{"compound": "Mg2HfSiO6", "space_group": "R3", "method": "r²SCAN+D3(BJ)", "remark": "without LO-TO splitting", "top optical phonon [cm-1]": 734}
{"compound": "Pb6SSe5", "space_group": "Cm", "method": "PET-OMAD-S (machine-learned potential)", "remark": "without LO-TO splitting", "top optical phonon [cm-1]": 178}
{"compound": "ReFePtNi", "space_group": "Pmmm", "method": "SevenNet-l3i5 (machine-learned potential)", "remark": "not the ground state; doubtful: it relaxed to a cell whose proportions differ from the given one's by over 8%; without LO-TO splitting", "top optical phonon [cm-1]": 253}
{"compound": "AgCuAl", "space_group": "P3m1", "method": "PBEsol", "remark": "without LO-TO splitting", "top optical phonon [cm-1]": 295}
{"compound": "NaPt2S3", "space_group": "R-3m", "method": "PET-OMAD-S (machine-learned potential)", "remark": "without LO-TO splitting", "top optical phonon [cm-1]": 349}
{"compound": "TiW6", "space_group": "Fmmm", "method": "GFN1-xTB (tight binding)", "remark": "without LO-TO splitting", "top optical phonon [cm-1]": 359}
{"compound": "SnMoS4", "space_group": "P-6m2", "system": "biaxial ε∥ = +1%, (0001) plane", "method": "PBE+D3(BJ)", "remark": "without LO-TO splitting", "top optical phonon [cm-1]": 419}
{"compound": "BiVO4", "space_group": "Cmmm", "experimental value": "BiVO4 (C2/c): highest zone-centre phonon 831 cm⁻¹ (295 K, Raman scattering)", "method": "PET-MAD-S 1.6 (machine-learned potential)", "remark": "without LO-TO splitting", "top optical phonon [cm-1]": 656}
{"compound": "CsBaClBr2", "space_group": "P4/mmm", "method": "MACE-MPA-0+D3(BJ) (machine-learned potential)", "remark": "without LO-TO splitting", "top optical phonon [cm-1]": 215}
{"compound": "TiAgAl", "space_group": "P3m1", "method": "EAM (force field)", "remark": "without LO-TO splitting", "top optical phonon [cm-1]": 244}
{"compound": "Pd6SnGeSi", "space_group": "P-6", "method": "MACE-MPA-0 (machine-learned potential)", "remark": "without LO-TO splitting", "top optical phonon [cm-1]": 291}
{"compound": "TiSnS4", "space_group": "P-3m1", "method": "PET-MAD-S 1.6+D3(BJ) (machine-learned potential)", "remark": "without LO-TO splitting", "top optical phonon [cm-1]": 385}
{"compound": "ordered In1.5Ga0.5NAs", "space_group": "Pmm2", "method": "PET-MAD-S 1.6 (machine-learned potential)", "remark": "without LO-TO splitting", "top optical phonon [cm-1]": 485}
{"compound": "Ag2S", "space_group": "Cmcm", "system": "+2.4% biaxial strain in the (100) plane, other dimensions held", "method": "PBEsol", "remark": "without LO-TO splitting", "top optical phonon [cm-1]": 309}
{"compound": "Ta4VN5", "space_group": "I4/m", "method": "SevenNet-l3i5 (machine-learned potential)", "remark": "without LO-TO splitting", "top optical phonon [cm-1]": 592}
{"compound": "CsInS2", "space_group": "I4/mcm", "method": "r²SCAN", "remark": "without LO-TO splitting", "top optical phonon [cm-1]": 331}